DFT results

PtSnS3Te (P3m1, #156) by r2SCAN+rVV10 => volume 23.0 Å³/atom
IrCr5 (P4/mmm, #123), at 8 GPa by r2SCAN meta-GGA (remark: doubtful) => density of states within about 0.2 eV of the Fermi level 0.542 states/eV per atom, spin polarisation near the Fermi level 55.58 %, largest spin moment on one atom 1.878 μB
CdCu7O8 (P3m1), -1% biaxial strain in the (0001) plane by PET-OMat-S (machine-learned potential) => volume 12.0 Å³/atom
AgZrHf (Immm, #71) by PET-MAD-S 1.6 (machine-learned potential) => volume 20.9 Å³/atom
CdAu2SiSe4 (I-42m, #121) by HSE06 hybrid DFT => formation energy -0.31 eV/atom
Ni3SbI3 (Pm), on the lattice of Zn3SbI3 by DFT (PBEsol) => density of states within about 0.2 eV of the Fermi level 1.352 states/eV per atom, spin polarisation near the Fermi level -14.95 %, largest spin moment on one atom 0.483 μB
Na2TlPSe4 (I-42m) by SevenNet-l3i5 (machine-learned potential) (remark: doubtful: the cell is unstable against strain in DFT) => elastic constant C11 33.60 GPa, elastic constant C12 13.99 GPa, elastic constant C13 13.42 GPa, elastic constant C33 25.80 GPa, elastic constant C44 5.55 GPa
strontium gallium tantalate (I4/m, #87) by DFT (PBEsol) => volume 12.2 Å³/atom [observed: volume = 12.27 Å³/atom (298 K, diffraction)]